DFT results

* HfZr3C3N in R3m: PET-OMAD-S (machine-learned potential) (remark: without LO-TO splitting) highest optical phonon frequency at Γ 660 cm^-1
* wurtzite InSb in P63mc: PBE (remark: doubtful) polycrystalline shear modulus in the Voigt-Reuss-Hill approximation 17.41 GPa, E_Hill 45.03 GPa, elastic constant C11 60.75 GPa, elastic constant C12 29.03 GPa, elastic constant C13 18.24 GPa, elastic constant C33 74.64 GPa; vs experimental value: InSb (F-43m): shear modulus 22.1 GPa (isotropic average of measured elastic constants); InSb (zincblende, F-43m): Young's modulus 61.9 GPa (isotropic polycrystal average)
* ZnB2CSi in Pmn21, +2.4% uniaxial strain along [100]: PBEsol maximum first-shell bond length around silicon 2.103 Å, mean lateral strain ε_lat -0.244 %
* Ge2Ga2S5 in P-3m1: SevenNet-l3i5 (machine-learned potential) (remark: doubtful: it includes the strain energy of another functional's geometry) ΔEf -0.4 eV atom⁻¹
* tetragonal LiLaBi2 in P4/nmm, +1.5% uniaxial strain along [110]: PBEsol (remark: doubtful) N(E) within ~0.2 eV of EF 0.315 states/eV per atom, E(ε) − E(0) 0.733 meV atom⁻¹
* rhombohedral CoPd in R-3m: PBE net spin moment 1.1 μB per atom; vs experimental value: CoPd (alloy, Fm-3m): saturation moment per atom 1.165 μB (magnetic induction)
* Sc2TiAlO6 in P4/mmm: optB88-vdW (remark: doubtful: it includes the strain energy of another functional's geometry) ΔEf -3.1 eV atom⁻¹
* cubic CaLaAl2O6 in Fm-3m: MACE-MPA-0 (machine-learned potential) lowest optical phonon frequency at Γ (imaginary shown as negative) -82.38 cm^-1